First-principles data

Q: What does PBE give for LaO2SV (P4/mmm)?
A: The density is 5.637 g/cm³, the mean distance to the nearest neighbour is 2.231 Å, the lattice constant a is 3.987 Å, the lattice constant c is 4.704 Å and the mean distance from the V site to its 4 nearest neighbours is 1.994 Å.

Task: estimate the PBEsol result for H6KLuZn (P3m1).
Answer: density 5.326 g/cm³, mean distance to the nearest neighbour 1.896 Å, lattice constant a 4.989 Å and mean distance from the Zn site to its 6 nearest neighbours 1.797 Å

Q: What does PBEsol give for hexagonal close-packed Na?
A: The density is 1.049 g/cm³.
In experiments on Na (P63/mmc), the density is 1.009 g/cm³ (hcp, 5 K, X-ray).

Q: What does PBE give for GeSi2 (Cm)?
A: The density is 3.329 g/cm³, the mean distance to the nearest neighbour is 2.385 Å, the lattice constant a is 13.03 Å, the lattice constant b is 3.928 Å, the lattice constant c is 11.11 Å and the β of the conventional cell is 115.3 °.

Q: What does PBE give for rutile GeO2 (P42/mnm)?
A: The density is 5.937 g/cm³, the mean distance to the nearest neighbour is 1.901 Å, the lattice constant a is 4.486 Å, the lattice constant c is 2.908 Å and the shortest distance from Ge to another atom is 1.901 Å.
Experimentally, it has a density of 6.2777 g/cm³ (rutile, 298 K, X-ray density) and a = 4.39, c = 2.86 Å (rutile).

Q: What does PBE give for CuNi (R-3m)?
A: The density is 8.915 g/cm³, the mean distance to the nearest neighbour is 2.498 Å, the lattice constant a is 2.522 Å, the lattice constant c is 24.80 Å and the mean distance from the Ni site to its 12 nearest neighbours is 2.513 Å.

Task: estimate the PBE+D3(BJ) result for ReS4Ta (P-6m2).
Answer: density 7.664 g/cm³, mean distance to the nearest neighbour 2.425 Å, lattice constant a 3.262 Å, lattice constant c 11.65 Å and mean distance from the Ta site to its 6 nearest neighbours 2.457 Å

Q: What does r2SCAN give for GeO6SiSn (P2)?
A: The density is 3.375 g/cm³, the mean distance to the nearest neighbour is 1.686 Å, the lattice constant a is 5.345 Å, the lattice constant b is 5.994 Å, the lattice constant c is 5.496 Å and the β of the conventional cell is 118.2 °.

Task: estimate the rev-vdW-DF2 result for GeBiSb3Se7 (P3m1).
Answer: density 6.214 g/cm³, mean distance to the nearest neighbour 2.845 Å, lattice constant a 4.071 Å, lattice constant c 22.34 Å and mean distance from the Se site to its first shell of neighbours 2.911 Å

Q: What does PBEsol give for FeMgO2 (P4/mmm)?
A: The density is 4.748 g/cm³, the mean distance to the nearest neighbour is 1.976 Å, the lattice constant a is 3.711 Å, the lattice constant c is 2.847 Å and the mean distance from the Mg site to its 8 nearest neighbours is 2.339 Å.

Task: estimate the PBEsol result for O4SiZr (R-3m).
Answer: density 5.417 g/cm³, mean distance to the nearest neighbour 1.952 Å, lattice constant a 3.537 Å, lattice constant c 15.56 Å and mean distance from the Si site to its 8 nearest neighbours 2.020 Å
When O4SiZr (zircon, I41/amd) is measured, the density is 4.6 g/cm³ (298 K).

Q: What does PBEsol give for HfN6Ti3V2 (Pmm2)?
A: The density is 7.455 g/cm³, the mean distance to the nearest neighbour is 2.077 Å, the lattice constant a is 2.989 Å, the lattice constant b is 4.227 Å, the lattice constant c is 8.954 Å and the mean distance from the Hf site to its 6 nearest neighbours is 2.150 Å.

Q: What does PBEsol give for tetragonal BaO3Ti (P4mm)?
A: The density is 6.072 g/cm³, the mean distance to the nearest neighbour is 2.086 Å, the lattice constant a is 3.962 Å, the lattice constant c is 4.062 Å and the mean distance from the Ba site to its 8 nearest neighbours is 2.794 Å.
Experimentally, it has a density of 6012 kg/m³ and a = 4, c = 4.03 Å (tetragonal perovskite (E2_1)).

Q: What does LDA give for MnO6Sr2Ti (P4/mmm) (remark: not the ground state)?
A: The density is 5.639 g/cm³, the mean distance to the nearest neighbour is 2.038 Å, the lattice constant a is 3.815 Å, the lattice constant c is 7.567 Å and the mean distance from the Sr site to its 12 nearest neighbours is 2.691 Å.

Q: What does PBEsol give for HfN3Ti2 (P-3m1)?
A: The density is 8.727 g/cm³, the mean distance to the nearest neighbour is 2.143 Å, the lattice constant a is 3.060 Å, the lattice constant c is 7.423 Å and the mean distance from the Ti site to its 6 nearest neighbours is 2.134 Å.

Task: estimate the PBE result for InN3ScY (Pmmm).
Answer: density 6.107 g/cm³, mean distance to the nearest neighbour 2.329 Å, lattice constant a 3.350 Å, lattice constant b 4.741 Å, lattice constant c 9.953 Å and mean distance from the In site to its 6 nearest neighbours 2.390 Å

Q: What does PBEsol give for AlPO4 (P-421m)?
A: The density is 4.140 g/cm³, the mean distance to the nearest neighbour is 1.727 Å, the lattice constant a is 4.353 Å, the lattice constant c is 5.163 Å and the mean distance from the P site to its 6 nearest neighbours is 1.744 Å.
Experiment gives AlPO4 (phase not stated) a density of 2.56 g/cm³ (296 K).

Task: estimate the PBE result for antiperovskite Fe3NRh (-1% (001) biaxial strain).
Answer: density 8.392 g/cm³, mean distance to the nearest neighbour 2.069 Å, shortest distance from Fe to its first shell of neighbours 1.905 Å, longest distance from Fe to its first shell of neighbours 1.940 Å and strain normal to the (001) plane 0.834 %

Task: estimate the PBE result for LuO8Ta2Y (P2).
Answer: density 8.367 g/cm³, mean distance to the nearest neighbour 1.986 Å, lattice constant a 5.100 Å, lattice constant b 5.579 Å, lattice constant c 5.283 Å and β of the conventional cell 95.66 °

Task: estimate the PBE result for BCV2 (P4/mmm).
Answer: density 5.534 g/cm³, mean distance to the nearest neighbour 2.101 Å, lattice constant a 2.984 Å, lattice constant c 4.203 Å and mean distance from the B site to its 6 nearest neighbours 2.107 Å

Task: estimate the PBE result for Ta5TiC6 (Pmmm).
Answer: density 12.80 g/cm³, mean distance to the nearest neighbour 2.220 Å, lattice constant a 3.147 Å, lattice constant b 4.471 Å, lattice constant c 9.445 Å and mean distance from the Ti site to its 6 nearest neighbours 2.216 Å

Q: What does PBEsol give for AuSbTe2 (P3m1)?
A: The density is 7.034 g/cm³, the mean distance to the nearest neighbour is 2.770 Å, the lattice constant a is 4.893 Å, the lattice constant c is 6.535 Å and the mean distance from the Te site to its 4 nearest neighbours is 2.844 Å.

Q: What does PBE give for AlKO6TaY (P4mm)?
A: The density is 5.968 g/cm³, the mean distance to the nearest neighbour is 2.072 Å, the lattice constant a is 3.930 Å, the lattice constant c is 7.781 Å and the mean distance from the Y site to its 4 nearest neighbours is 2.361 Å.

Q: What does PBEsol give for delafossite AlAuO2 (R-3m)?
A: The density is 9.601 g/cm³, the mean distance to the nearest neighbour is 1.966 Å, the lattice constant a is 2.898 Å, the lattice constant c is 18.26 Å and the mean distance from the Al site to its 6 nearest neighbours is 1.922 Å.

Task: estimate the PBEsol result for C3Si2Ta3Zr2 (R3m).
Answer: density 9.694 g/cm³, mean distance to the nearest neighbour 2.310 Å, lattice constant a 3.198 Å, lattice constant c 47.45 Å and mean distance from the Zr site to its 3 nearest neighbours 2.253 Å

Q: What does PBEsol give for cubic AlP?
A: The density is 2.351 g/cm³, the mean distance to the nearest neighbour is 2.369 Å, the lattice constant a is 5.471 Å and the shortest distance from Al to another atom is 2.369 Å.
In the lab, AlP (F-43m) shows a density of 2.4 g/cm³ (cubic, 300 K) and a = 5.463 Å.

Task: estimate the PBE result for NSiTi (I-4m2).
Answer: density 4.360 g/cm³, mean distance to the nearest neighbour 1.919 Å, lattice constant a 4.435 Å, lattice constant c 6.967 Å and mean distance from the Si site to its 3 nearest neighbours 2.099 Å

Q: What does PBEsol give for Cd2Nb2O7 (Fd-3m)?
A: The density is 6.226 g/cm³, the mean distance to the nearest neighbour is 2.041 Å, the lattice constant a is 10.37 Å and the mean distance from the Nb site to its 6 nearest neighbours is 1.964 Å.
In experiments on it, the density is 6.2 g/cm³ (cubic) and a = 10.372 Å (pyrochlore, 298 K, cubic phase).

Q: What does PBE give for TiNiSi (F-43m)?
A: The density is 5.162 g/cm³, the mean distance to the nearest neighbour is 2.414 Å, the lattice constant a is 5.575 Å and the mean distance from the Ti site to its 4 nearest neighbours is 2.414 Å.

Task: estimate the r2SCAN result for cubic perovskite CsCaBr3 (Pm-3m).
Answer: density 3.673 g/cm³, mean distance to the nearest neighbour 3.094 Å, lattice constant a 5.714 Å and mean distance from the Ca site to its 6 nearest neighbours 2.857 Å
When it is measured, a = 5.69 Å. When CsCaBr3 (Pm-3m) is measured, the density is 3.72 g/cm³ (Eu2+-doped).

Task: estimate the r2SCAN result for WMo2N3 (Cm).
Answer: density 11.51 g/cm³, mean distance to the nearest neighbour 2.165 Å, lattice constant a 12.46 Å, lattice constant b 2.844 Å, lattice constant c 7.557 Å and β of the conventional cell 115.8 °

Q: What does PBE give for CsAg3O2 (P-3m1) (remark: doubtful)?
A: The density is 4.875 g/cm³ and the lattice constant c is 5.712 Å.